{"compound": "Ca2AlF7", "space_group": "#62", "method": "a calculation of Ce³⁺'s light (r²SCAN+U ΔSCF and a learned potential's force constants)", "width of each of the two Ce³⁺ emission bands at 300 K [meV]": 162}
{"compound": "tetragonal TlInTe2", "space_group": "I4/mcm", "system": "neutral In vacancy", "method": "r²SCAN+rVV10 with the RPA's correction", "formation energy of a neutral In vacancy including the random phase approximation correction [eV]": 2.76}